Computed values

GGA-PBE gives a 2D sheet of SnTiSSe3 (uniaxial Δa/a0 = -2%, with a the shortest lattice vector) a lattice constant a of 3.568 Å, a lattice constant b of 6.651 Å, a mean distance to the nearest neighbour of 2.549 Å, a height between the outermost atoms of 3.155 Å, a shortest distance from Sn to its first shell of neighbours of 2.675 Å and a longest distance from Sn to its first shell of neighbours of 2.830 Å.
revPBE predicts that BiNiO3 (space group R3c) (+4.5% biaxial strain in the (11-20) plane) has a computed band gap of 0.00 eV. Measurements on unstrained BiNiO3 (triclinic distorted perovskite, P-1) find a band gap of 1.1 eV (powder, soft X-ray emission and absorption).
PET-OMat-S (machine-learned potential) predicts that InBP2 (space group P-4m2) has a lowest optical phonon at the zone centre (negative if imaginary) of 112.5 cm⁻¹.
r²SCAN gives lutetium indium oxide (LuInO3) (space group R-3, No. 148) a formation energy of -2.84 eV/atom.
r²SCAN predicts that niobium tungsten oxide (Nb3WO8) (space group C2/m, No. 12) (under biaxial strain of -2.25% in the (001) plane) has a lattice constant a of 9.693 Å, a lattice constant b of 5.535 Å, a lattice constant c of 5.075 Å, a density of 7.204 g/cm³, a mean distance to the nearest neighbour of 1.991 Å and a shortest distance from O to its first shell of neighbours of 1.946 Å.
GGA-PBEsol predicts that Pt2SiO4 (space group Fd-3m) has a density of 10.13 g/cm³, a mean distance to the nearest neighbour of 1.835 Å, a lattice constant a of 8.584 Å and a mean distance from the Pt site to its 6 nearest neighbours of 2.265 Å.
GGA-PBEsol gives MnPd2 (space group Pnma) (+1% uniaxial strain along [001]) a longest distance from Pd to its first shell of neighbours of 2.778 Å and a mean transverse strain of -0.309 %.
DFT-LDA predicts that Hg2SSe (space group Amm2, No. 38) (at 1 GPa) has a computed band gap of 0.00 eV.
Stillinger-Weber (force field) predicts that Zn6Cd2S7Se (space group P3m1, No. 156) has a shear modulus (Hill average) of 32.86 GPa, a Young's modulus (Hill average) of 86.97 GPa, an elastic constant C11 of 132.0 GPa, an elastic constant C12 of 57.78 GPa, an elastic constant C13 of 56.76 GPa and an elastic constant C33 of 131.9 GPa.
GGA-PBEsol predicts that potassium lanthanum titanium oxide (KLaTi2O6) (space group P4/mmm, No. 123) has a density of 5.200 g/cm³ and a mean distance to the nearest neighbour of 2.100 Å.
SevenNet-l3i5 (machine-learned potential) predicts that vanadium tantalum molybdenum carbide (VTaMoC3) (space group P3m1, No. 156) has a volume of 10.3 Å³/atom.
PET-OMat-S (machine-learned potential) predicts that zinc indium gallium oxide (Zn4InGaO7) (space group P63/mmc, No. 194) has a volume of 12.3 Å³/atom.
GGA-PBE predicts that Al2PAs (space group P213) (remark: doubtful) has a mean electronic relative permittivity of 13.78 and a long-wavelength refractive index (mean over directions) of 3.711.
HSE predicts that sodium copper selenide (NaCuSe) (space group P4/nmm, No. 129) has a computed band gap of 1.26 eV.
EAM (force field) gives Co2NiAl (space group Pmmm) (remark: doubtful: it relaxed to a cell whose proportions differ from the given one's by over 8%; without LO-TO splitting) a highest zone-center phonon of 314 cm-1.
DFT-LDA gives sodium lanthanum titanium oxide (NaLaTi2O6) (space group I-42m, No. 121) (remark: doubtful) a hole mass (harmonic mean over directions) of 1.994 m_e.